* C7H5FO2 [P21]: rVV10 volume 9.6 Å³/atom
* CaTa2O6 [No. 12]: hybrid DFT (HSE06) volume 13.9 Å³/atom; vs measured: CaTa2O6 (Pnma): volume = 12.41 Å³/atom (diffraction)